NiO (Fm-3m) was studied in r2SCANh, where its volume equals 9 Å³/atom. In the lab, it shows a volume of 9.11 Å³/atom (diffraction).

Within r2SCAN meta-GGA, the RuNbB(201) surface (No. 51) is found to have a surface energy of 3.0 J/m2.

Within r2SCAN meta-GGA, SnNbTi2 (No. 63) is found to have a bulk modulus of 137 GPa.

ordered Zr0.5Ti0.5Te2 (No. 10) was studied in r2SCAN+rVV10, where its ratio of the second-greatest to the greatest of the three principal plasma energies equals 0.96, its share of sunlight that a flat surface absorbs equals 57 %, its transmittance of daylight through a film 10 nm thick equals 51 %, its plasmonic quality −ε1/ε2 at 633 nm equals 0.00, its reflectance at 633 nm equals 38 % and its contrast of the reflectance between polarisations at 633 nm equals 13 points.

Mg6Ag5Tl (P4/mmm) was studied in r2SCAN meta-GGA, where its magnetic moment equals 0.0 μB/atom.

Within r2SCAN+rVV10, Sn4Na3S8 (No. 12) is found to have a plasma frequency along a of 3.30 eV, a plasma frequency along b of 2.37 eV, a plasma frequency along c of 3.02 eV and a highest plasma frequency of any direction of 3.30 eV.

Within r2SCAN meta-GGA, the (110) surface of Ga3AlN4 (Pmn21) is found to have a surface energy of 2.0 J/m2.

Ti4Re3Ni (P4/mmm) was studied in r2SCAN meta-GGA, where its formation energy equals -0.5 eV/atom.

Al2Pd3 (No. 139) was studied in r2SCAN meta-GGA, where its calculated band gap equals 0.0 eV.

Al2VO5 (C2/c) (temperature: 300) was studied in r2SCAN+U (remark: without scattering by spins), where its lattice thermal conductivity in its best direction at 300 K by the Boltzmann equation in r2SCAN+U equals 16.07 W/(m K), its mean lattice thermal conductivity with one isotope of each element at 300 K by the Boltzmann equation in r2SCAN+U equals 14.40 W/(m K), its lattice thermal conductivity along a at 300 K by the Boltzmann equation in r2SCAN+U equals 13.08 W/(m K), its lattice thermal conductivity along b at 300 K by the Boltzmann equation in r2SCAN+U equals 14.17 W/(m K) and its lattice thermal conductivity along c at 300 K by the Boltzmann equation in r2SCAN+U equals 15.11 W/(m K).

AsSe2 (No. 5) was studied in r2SCANh, where its formation energy equals -0.1 eV/atom.

Ti2CdC (P63/mmc) (wavelength: 555, thickness: 200) was studied in PBEsol, for the best-conducting or the mean polarisation (remark: above a zero of ε1 at 1.39 eV that is too damped to count), where its energy of the lowest plasmon for the best-conducting or the mean polarisation equals 12.16 eV.

Within r2SCAN meta-GGA, apatite-type Sr5As3O12F is found to have a density of 4.51 g/cm³, an energy above competing phases of -21 meV/atom and a cohesive energy of 5.17 eV/atom.

Within r2SCAN meta-GGA, the Zn9Ni3Sc(021) surface (No. 12) (non-spin-polarized) is found to have a surface energy of 1.4 J/m2.

La6Ge3N2 (No. 139) was studied in r2SCAN meta-GGA (remark: without scattering by electrons; metallic, and in good metals electrons carry most of the heat; the lattice part leaves out scattering by electrons, so may be too high), where its lattice thermal conductivity along a at 300 K by the Boltzmann equation in r2SCAN equals 1.80 W/(m K), its lattice thermal conductivity along b at 300 K by the Boltzmann equation in r2SCAN equals 1.80 W/(m K), its lattice thermal conductivity along c at 300 K by the Boltzmann equation in r2SCAN equals 1.16 W/(m K), its mean lattice thermal conductivity with one isotope of each element at 300 K by the Boltzmann equation in r2SCAN equals 1.60 W/(m K) and its lattice thermal conductivity in its best direction at 300 K by the Boltzmann equation in r2SCAN equals 1.80 W/(m K).

SnCdTl2Te4 (No. 121) was studied in r2SCAN+rVV10, where its formation energy equals -0.4 eV/atom.